First-principles data

When CsBi3Se5 (space group Pnma) (geometry optimized at the r²SCAN+rVV10 level) is calculated with LC-ωPBE, the calculated minimum direct energy gap is 5.49 eV. We ran r²SCANh on α-TeO2 (space group P41212) and found that its calculated minimum direct energy gap is 4.22 eV. Measurements on it find a smallest direct gap of 3.79 eV (alpha-TeO2 (paratellurite), powder, diffuse reflectance spectroscopy). When diopside (CaMgSi2O6) (space group C2/c) is calculated with r²SCAN+D4, the cell length a is 9.729 angstrom, the b-axis lattice constant is 8.872 angstrom, the lattice parameter c is 5.245 angstrom and the angle between the a and c axes is 105.89 degrees. In experiments on CaMgSi2O6 (C2/c), a = 9.747, b = 8.932, c = 5.249 Å (powder XRD, on the paper's own axes). We ran r2SCAN on Co2FeGa (space group Fm-3m) and found that its cell length a is 5.677 angstrom. Experimentally, it has a = 5.737 Å.